Computed values

1. C12H20CoN6O8S2 in C2/m: r2SCAN+rVV10 volume per atom 10.3 A^3/atom
2. HfIr$_{2}$Al$_{3}$ intermetallic in Pmc2$_{1}$: DFT-r2SCAN volume per atom 15.7 A^3/atom
3. CaYCu4Si4 in P4/mmm: DFT-r2SCAN volume per atom 15.8 A^3/atom
4. thallium copper cadmium sulfide TlCuCdS$_{2}$ in P2/c: r2SCAN+rVV10 volume per atom 24.1 A^3/atom
5. RbBaVSe4 in P21/m: r2SCAN+rVV10 volume per atom 31.2 A^3/atom
6. barium calcium lanthanum telluride BaCa$_{2}$LaTe$_{4}$ in P2/m: r2SCAN+rVV10 volume per atom 34.8 A^3/atom
7. lanthanum magnesium iridium antimonide La$_{2}$MgIr$_{3}$Sb$_{4}$ in P$\bar{4}$m2: DFT-r2SCAN volume per atom 22.7 A^3/atom
8. Ba$_{3}$LiSbO$_{6}$ in R$\bar{3}$c: DFT-r2SCAN volume per atom 16.1 A^3/atom
9. ScTiZn$_{2}$ intermetallic in Fm$\bar{3}$m: DFT-r2SCAN volume per atom 17.0 A^3/atom
10. lanthanum zinc germanide La$_{8}$Zn$_{2}$Ge in C2/m: DFT-r2SCAN volume per atom 30.9 A^3/atom
11. Pt$_{2}$PTe$_{2}$ in P6$_{3}$/mmc: r2SCAN+rVV10 volume per atom 21.3 A^3/atom
12. La$_{4}$Te$_{3}$S$_{4}$ in C2/m: r2SCAN+rVV10 volume per atom 32.1 A^3/atom
13. Sc$_{5}$HfZn$_{4}$ intermetallic in P4/mmm: DFT-r2SCAN volume per atom 19.4 A^3/atom
14. LaAg$_{2}$Al intermetallic in P6$_{3}$/mmc: DFT-r2SCAN volume per atom 23.0 A^3/atom
15. Sc$_{8}$Rh$_{2}$Al intermetallic in Imm2: DFT-r2SCAN volume per atom 21.0 A^3/atom
16. titanium chromium carbide Ti$_{2}$Cr$_{2}$C$_{3}$ in C2/m: DFT-r2SCAN volume per atom 10.5 A^3/atom
17. La$_{9}$Mg$_{5}$Ni$_{4}$ intermetallic in P4/mmm: DFT-r2SCAN volume per atom 27.6 A^3/atom
18. Sr$_{5}$Mg$_{2}$Zn intermetallic in Pbam: DFT-r2SCAN volume per atom 39.6 A^3/atom
19. Cs$_{2}$CaCdBi$_{2}$ intermetallic in P$\bar{4}$m2: r2SCAN+rVV10 volume per atom 40.3 A^3/atom
20. LaMgGeSi in I41/amd: DFT-r2SCAN volume per atom 22.1 A^3/atom
21. LaGaBi$_{2}$ intermetallic in P2$_{1}$/m: r2SCAN+rVV10 volume per atom 28.5 A^3/atom [experiment: LaGaBi2 (P6/mmm): volume = 29.10 Å³/atom (295 K, diffraction)]
22. Mg$_{2}$O$_{5}$S in C2/m: DFT-r2SCAN volume per atom 12.6 A^3/atom
23. AuBi$_{2}$ intermetallic in Pa$\bar{3}$: r2SCAN+rVV10 volume per atom 27.8 A^3/atom
24. calcium antimonide Ca$_{4}$Sb$_{3}$ in Pbam: r2SCAN+rVV10 volume per atom 30.4 A^3/atom